We ran PET-MAD-S 1.6+D3(BJ) (machine-learned potential) on NaLiClI (space group R3m) and found that its mean atomic volume is 23.7 Å³/atom.
We ran DFT (LDA) on a two-dimensional (2D) nanosheet of GaSe (two layers, turned 180°, Se over a hollow) and found that its CBM depth below vacuum is 4.40 eV.
When CNb₂O (space group R3̄m) is calculated with MACE-MPA-0 (machine-learned potential), the incompressibility is 195 GPa.
When Al3AsSb2 (space group P3m1) is calculated with PET-OMat-S (machine-learned potential), the isotropic shear modulus μ (Hill approximation) is 30.72 GPa, the Hill-averaged Young's modulus is 77.18 GPa, the elastic constant C11 is 98.00 GPa, the elastic constant C12 is 32.60 GPa, the elastic constant C13 is 26.02 GPa and the elastic constant C33 is 109.9 GPa.
We ran DFT-HSE06 on a two-dimensional (2D) nanosheet of S₂Zr (two layers, turned 180°, S over S) and found that its CBM depth below vacuum is 5.30 eV.
When LiNaNb₂O₆ (space group R3) (2 + 2 superlattice) is calculated with HSE06@PBE, the computed band gap is 5.12 eV.
When GaSb is calculated with DFT (LDA), the mean atomic volume is 27.7 Å³/atom.
We ran MS2 on TaNbCN (space group P3m1) (1 + 1 superlattice) and found that its computed band gap is 0.00 eV.
When ordered GaAs₀.₅P₀.₅ (space group P2/m) (1 + 1 superlattice) is calculated with HSE06@PBE, the computed band gap is 0.94 eV. Measurements on GaAs0.5P0.5 (alloy, F-43m) find a band gap of 2.0 eV (300 K).
We ran LDA+U on HfO₄V (space group Cmmm) (1 + 1 superlattice) and found that its maximum atom-resolved spin moment is 1.030 Bohr magnetons.
We ran MACE-MPA-0 (machine-learned potential) on C₃N₃Nb₄Ta₂ (space group Pm) (1 + 1 superlattice) and found that its ΔHf is -0.63 eV/atom.
When As₂BiCo₂Pd₂Sb (space group Pmm2) (2 + 2 superlattice) is calculated with DFT-PBEsol, the computed band gap is 0.00 eV.